DFT results

LaAu2ZnGe [I-4m2] by PBEsol+D3 => near-Fermi-level density of states (DOS, window half-width ≈ 0.2 eV) 0.419 states/eV per atom
1T-SiTe2 [P-3m1] by r2SCAN+rVV10 => near-Fermi-level density of states (DOS, window half-width ≈ 0.2 eV) 0.403 states/eV per atom, Fermi-surface average of v<sub>F</sub> 5.201 10⁵ m/s
Fe3PbSn2 [P6/mmm] by DFT (PBEsol) (remark: not the ground state) => near-Fermi-level density of states (DOS, window half-width ≈ 0.2 eV) 0.807 states/eV per atom, electron spin polarization in an energy window around E<sub>F</sub> -17.35 %, Hill-averaged shear modulus G<sub>H</sub> 57.73 GPa, Young's modulus E in the Hill approximation 147.1 GPa, elastic stiffness coefficient c<sub>11</sub> 194.9 GPa, elastic stiffness coefficient c<sub>12</sub> 91.49 GPa
tetragonal Ge3 La2 Ru4 Zn1 [P-4m2] by r2SCAN+SOC => near-Fermi-level density of states (DOS, window half-width ≈ 0.2 eV) 0.436 states/eV per atom
monoclinic Ni2 Pt2 V1 [C2/m] by DFT (LDA) => near-Fermi-level density of states (DOS, window half-width ≈ 0.2 eV) 1.350 states/eV per atom
CaZnPN [P4/nmm], on the lattice of CaNiPN by vdW-DF-cx => near-Fermi-level density of states (DOS, window half-width ≈ 0.2 eV) 0.177 states/eV per atom
tetragonal Ge1 K1 O3 [P4mm], fixed KSnO<sub>3</sub> cell by optB86b-vdW (remark: doubtful: the average over energy may be far from the value at the Fermi level itself, and can even change the other way) => near-Fermi-level density of states (DOS, window half-width ≈ 0.2 eV) 1.772 states/eV per atom
NbRhPtAg [I-4m2] by DFT (LDA) => near-Fermi-level density of states (DOS, window half-width ≈ 0.2 eV) 0.418 states/eV per atom, Fermi-surface average of v<sub>F</sub> 5.655 10⁵ m/s
hexagonal Al3 Ga2 Mg3 Pd1 [P-62m] by WC => near-Fermi-level density of states (DOS, window half-width ≈ 0.2 eV) 0.352 states/eV per atom
rhombohedral C3 Ta2 Ti1 W1 [R3m] by HISS+SOC => near-Fermi-level density of states (DOS, window half-width ≈ 0.2 eV) 0.296 states/eV per atom
tetragonal Al2 Ca1 Ga4 [I4/mmm], fixed CaMg<sub>2</sub>Ga<sub>4</sub> cell by rVV10 => near-Fermi-level density of states (DOS, window half-width ≈ 0.2 eV) 0.468 states/eV per atom
tetragonal Ir2 V1 Zn1 [P4/mmm], under biaxial strain of -2% in the (001) plane by OFR2 => near-Fermi-level density of states (DOS, window half-width ≈ 0.2 eV) 0.781 states/eV per atom, Fermi-surface average of v<sub>F</sub> 4.894 10⁵ m/s, strain-induced change in total energy 9.340 meV atom⁻¹, mean in-plane stress σ<sub>∥</sub> (positive = tensile) -5.358 GPa
rhombohedral Ga1 Ir3 La2 [R-3m] by DFT (LDA) => near-Fermi-level density of states (DOS, window half-width ≈ 0.2 eV) 0.496 states/eV per atom
MnPb2 [I4/mcm], +3% shear strain between [110] and [001] by DFT (r2SCAN) => near-Fermi-level density of states (DOS, window half-width ≈ 0.2 eV) 0.520 states/eV per atom, maximum site-projected spin moment 4.197 Bohr magnetons, strain-induced change in total energy 1.268 meV atom⁻¹, shear stress component 0.572 GPa
MgCeSn [I4/mmm], +2% biaxial strain in the (100) plane by hybrid DFT (HSE06) => near-Fermi-level density of states (DOS, window half-width ≈ 0.2 eV) 0.316 states/eV per atom, electron spin polarization in an energy window around E<sub>F</sub> 18.98 %, maximum site-projected spin moment 1.054 Bohr magnetons, strain-induced change in total energy 6.590 meV atom⁻¹, mean in-plane stress σ<sub>∥</sub> (positive = tensile) 1.877 GPa; vs observed: unstrained MgCeSn (Pnma): ordered moment = 1.45 μB (for Ce, 2 K, neutron powder diffraction)
orthorhombic Nb1 Ru3 [Pmm2] by DFT (PBEsol) => near-Fermi-level density of states (DOS, window half-width ≈ 0.2 eV) 1.057 states/eV per atom, Fermi-surface average of v<sub>F</sub> 3.717 10⁵ m/s, polarization-averaged intraband plasma energy 6.057 eV, mean ρ<sub>0</sub> × λ over crystal directions 6.319 10⁻¹⁶ Ω m², total energy with respect to the P63/mmc structure 55.31 meV atom⁻¹
tetragonal Au4 Ga3 [I4/mmm] by DFT (r2SCAN) => near-Fermi-level density of states (DOS, window half-width ≈ 0.2 eV) 0.212 states/eV per atom
tetragonal As1 Gd2 O2 [I4/mmm] by WC => near-Fermi-level density of states (DOS, window half-width ≈ 0.2 eV) 0.174 states/eV per atom, electron spin polarization in an energy window around E<sub>F</sub> -2.80 %, maximum site-projected spin moment 6.887 Bohr magnetons
Ta2Hf3VC3 [P3m1] by DFT (PBEsol) => near-Fermi-level density of states (DOS, window half-width ≈ 0.2 eV) 0.759 states/eV per atom
tetragonal Cd1 Ru2 Y3 [P4/mmm] by hybrid DFT (HSE06) => near-Fermi-level density of states (DOS, window half-width ≈ 0.2 eV) 0.591 states/eV per atom
tetragonal Ge2 La1 Mg1 Pt1 [I-4m2] by DFT (LDA) => near-Fermi-level density of states (DOS, window half-width ≈ 0.2 eV) 0.267 states/eV per atom
cubic Al1 Li2 Pt1 [F-43m] by DFT (PBEsol) => near-Fermi-level density of states (DOS, window half-width ≈ 0.2 eV) 0.339 states/eV per atom, Fermi-surface average of v<sub>F</sub> 8.609 10⁵ m/s, polarization-averaged intraband plasma energy 7.390 eV, mean ρ<sub>0</sub> × λ over crystal directions 8.559 10⁻¹⁶ Ω m²
orthorhombic Au1 Cu1 Pd2 Sc2 [Amm2], fixed Sc<sub>2</sub>Pd<sub>2</sub>AgAu cell by r2SCAN+SOC => near-Fermi-level density of states (DOS, window half-width ≈ 0.2 eV) 0.568 states/eV per atom
tetragonal Ba1 Cd1 In3 [I-4m2] by DFT (PBEsol) => near-Fermi-level density of states (DOS, window half-width ≈ 0.2 eV) 0.328 states/eV per atom